r2SCAN run on Mn2Pd4GaSb [R-3m] finished: mass density = 9.64 g/cc, signed distance to the hull of all other phases (positive above) = 44 meV/atom, cohesive energy = 4.04 eV atom⁻¹, DOS at the Fermi level = 0.38 per eV per atom
r2SCAN run on Ni3MnFe2O8 [R-3m] finished: mass density = 5.59 g/cc, signed distance to the hull of all other phases (positive above) = -11 meV/atom, cohesive energy = 5.11 eV atom⁻¹
r2SCAN run on BaSi2O5 (barium disilicate) [Pnma] finished: atomic volume = 15.1 Å³/atom; vs expt.: volume 15.05 Å³/atom (diffraction)
r²SCAN+U run on YNiMn2O6 [Immm] finished: maximum on-site magnetic moment = 3.06 Bohr magnetons, saturation magnetization = 0.68 T, absolute spin polarisation at the Fermi level = 100 %, lowest energy among non-FM spin configurations, referenced to FM = -10 meV per magnetic atom
HSE06 run on RbAcW2O8 [I-4] finished: computed bandgap = 5.82 eV
PBEsol run on AlPO4 [Fddd], compare: structure finished: volume V from the PBE functional revised for solids (PBEsol) = 21.03 Å³/atom, PBEsol formation energy = -2.675 eV atom⁻¹; vs expt.: AlPO4 (P3121): volume 12.86 Å³/atom (diffraction); AlPO4 (berlinite, P3121): formation enthalpy -1692 kJ/mol (298 K)
r2SCAN run on VRh2Pd2 [Cmmm] finished: mass density = 11.16 g/cc, signed distance to the hull of all other phases (positive above) = 36 meV/atom, cohesive energy = 5.03 eV atom⁻¹, DOS at the Fermi level = 0.96 per eV per atom
PBEsol, quasi-harmonic to first order run on La2Pt3Ge5 [Ibam] finished: orientationally averaged linear TEC α at T = 300 K (GGA-PBEsol) = 12.2 ×10⁻⁶ K⁻¹, average linear thermal expansion coefficient from 300 to 1000 K calculated with PBEsol = 12.7 ×10⁻⁶ K⁻¹, Grüneisen γ (PBEsol, 300 K) = 2.15, (∂P/∂T)_V at 300 K from PBEsol = 4.47 MPa/K
PBEsol run on YScCuZn [P4/nmm] finished: E_form = -0.29 eV atom⁻¹
r²SCAN+U run on NaTlFe2O6 [P2_1/m] finished: maximum on-site magnetic moment = 3.60 Bohr magnetons, saturation magnetization = 0.88 T, absolute spin polarisation at the Fermi level = 100 %, lowest energy among non-FM spin configurations, referenced to FM = 16.8 meV per magnetic atom
r²SCAN+rVV10 run on MnNi2P2 [P-3m1] finished: magnetic moment per atom = 0.00 Bohr magnetons per atom
r2SCAN run on Na2AcIn [Fm-3m] finished: magnetic moment per atom = 0.00 Bohr magnetons per atom
r²SCAN+rVV10 run on B4 magnesium selenide finished: atomic volume = 26.0 Å³/atom
a study of an altermagnet's splitting in HSE06 (with r²SCAN's k-mesh correction) run on SrCuF5 [C2/c] (remark: from a coarse k-mesh) finished: average altermagnetic splitting ⟨ΔE⟩ from HSE06 = 0.021 eV
HSE06 run on Bi2SnSe4 [R-3m] finished: computed E_g (direct) = 0.74 eV
r2SCAN run on CaYTi2O6 [R3], nonmagnetic calculation finished: E_form = -3.38 eV atom⁻¹